DFT results

Crystal & Symmetry & System & measured & Method & Remark & Result \\
\hline
MoN on nitride planes Al·Al·Ga·Al·Ga·Al·Ga·Al·Ga·Al·Ga·Al·Ga on GaN at +0% strain, In in channel plane 2 & - & - & - & our DFT code (PBE) & planes in order from the GaN & sheet carrier concentration 14.8 10¹²/cm²; averaged barrier height φ_avg 0.980 eV; minimum rumpling of a nitride plane 0.58 angstrom; depth of the two-dimensional electron gas 3.78 angstrom; subband level spacing ΔE_sub 0.816 eV \\
KN3Th2 & P-3m1, No. 164 & (0001)-oriented surface, another termination & - & r²SCAN+rVV10 & may be polar & surface energy 1.19 J/m^2 \\
As2BaO6Sn & R-3m, No. 166 & - & - & PBEsol & - & calculated energy gap 2.81 eV \\
ThPd2Ge2 & I4/mmm & (103) surface & - & RPBE & - & E_ads(H) from RPBE 0.01 eV; CO adsorption energy (RPBE) -0.80 eV; RPBE ΔΔE_ads (H − CO) 0.81 eV \\
B4HfMg3 & P-6m2, No. 187 & - & - & a learned potential, on slabs that it relaxed and DFT didn't & - & area-weighted surface energy of the Wulff shape (MLIP-relaxed slabs, no DFT relaxation) 1.37 J/m^2; area fraction of the dominant facet family in the Wulff shape (MLIP-relaxed slabs, no DFT relaxation) 45 %; equilibrium morphology flatness from MLFF-optimised slabs without DFT re-optimisation 2.32; elongation of the Wulff polyhedron based on surface slabs relaxed by a machine-learned force field instead of DFT 1; ECS sphericity from MLFF-relaxed slabs without DFT relaxation 0.84 \\
Sr-doped Cu2O (10^15.8 cm⁻³) grown at 620 °C with an anion share of 0.8 & - & - & - & VASP (PBEsol with hybrid band edges) & - & log10 of the number of compensating elementary charges per cm³ 18.14 \\
BSc3Sn & Pm-3m, No. 221 & - & - & r²SCAN+rVV10 & - & calculated energy gap 0.00 eV \\
YPd2Ga3 & P6/mmm & - & - & r2SCAN & - & heat of formation -0.79 eV/atom \\
AlNaSi & P63/mmc, No. 194 & - & - & PBE & - & total magnetic moment per atom 0.00 μ_B/atom \\
Ir3Ni2Y & P6/mmm, No. 191 & (10-11)-oriented surface, spin polarization neglected & - & r2SCAN & - & surface energy 2.33 J/m^2 \\
AlCOSc & P3m1, No. 156 & (11-20)-oriented surface & - & HSE06, with the vacuum from r²SCAN+rVV10 & - & HSE06 ionisation potential (IP) 4.55 eV; electron affinity (EA) from the HSE06 hybrid functional 2.47 eV \\
O8ThW2 & I4/m, No. 87 & - & - & rev-vdW-DF2 & - & volume per atom 19.3 Å³ per atom \\
ordered GeTe0.5S1.5 & C2, No. 5 & (001)-oriented surface & - & r²SCAN+rVV10 & - & surface energy 0.45 J/m^2 \\
ClOY & Pmmn, No. 59 & - & ClOY (P4/nmm): formation enthalpy = -1020 kJ/mol (powder, 298 K, oxide melt drop solution calorimetry) & r²SCAN+D4 & - & heat of formation -3.42 eV/atom \\
Ga2NpSi & P4/mmm, No. 123 & - & - & r2SCAN & - & total magnetic moment per atom 0.00 μ_B/atom \\
InSbO4 & P2/c & - & - & HSE06 & - & calculated energy gap 3.01 eV \\
copper alloyed with 0.15% hafnium (Σ5(100) twist GBs, grain size d = 60 nm) & - & - & - & PBE segregation energy in McLean's isotherm & - & intragranular solute content X_g 0.029 at% \\
HfPt3 & R-3m & - & HfPt3 (P63/mmc): volume = 15.83 Å³/atom (diffraction) & r2SCAN & - & volume per atom 16.1 Å³ per atom \\
Ta3W4YZr2 & P4/mmm, No. 123 & - & - & r2SCAN & - & density 13.03 g/cm^3; cohesive energy (E_coh) 7.11 eV/atom; Fermi-level density of states 0.673 per eV per atom \\
AcInSi & I41md, No. 109 & - & - & r2SCAN & - & total magnetic moment per atom 0.00 μ_B/atom \\
CsScTe2 & P63/mmc, No. 194 & - & - & HSE06 & - & calculated direct gap E_g^dir 2.19 eV \\
AlBaHSi & P3m1, No. 156 & - & - & r²SCAN+rVV10 & - & heat of formation -0.56 eV/atom \\
Zn2GeSe4 & I-4 & - & - & r²SCAN+rVV10 & - & heat of formation -0.60 eV/atom \\
β-HfIN & - & - & - & r²SCAN+rVV10 & - & total magnetic moment per atom 0.00 μ_B/atom \\
Cs3Cu4Se4 & P2/m, No. 10 & (001)-oriented surface & - & PBE & - & work function φ 3.25 eV \\
As2CuLa & C2/m, No. 12 & (112)-oriented surface & - & RPBE & - & E_ads(H) from RPBE 0.00 eV; CH3 adsorption energy (RPBE) 0.77 eV; RPBE ΔΔE_ads (H − CH3) -0.76 eV \\
Ge2Ni & Fm-3m, No. 225 & (331)-oriented surface, spin polarization neglected & - & r²SCAN+rVV10 & - & surface energy 1.14 J/m^2 \\
Ir3La & Pm-3m, No. 221 & - & - & PBE & - & total magnetic moment per atom 0.00 μ_B/atom \\
(t-Bu)2MeSiOMe at 400 °C & - & - & - & B3LYP-D3(BJ) saddle energies with OrbMol vibrations in transition-state theory and a hole-coating simulation & - & base-10 logarithm of the exposure in Pa·s needed to coat the hole 12.4; log10 of the coated area fraction on the slower surface -4.36 \\
CsCl-type LuPd & Pm-3m & - & - & r2SCAN & - & density 11.72 g/cm^3; energy above the convex hull of competing phases 7 meV per atom; cohesive energy (E_coh) 5.16 eV/atom; Fermi-level density of states 0.52 per eV per atom \\
CuAsF6 & R-3 & - & - & r2SCAN & - & volume per atom 12.9 Å³ per atom \\
HSbYb2 & P4/nmm, No. 129 & - & - & r²SCAN+rVV10 & - & total magnetic moment per atom 0.00 μ_B/atom \\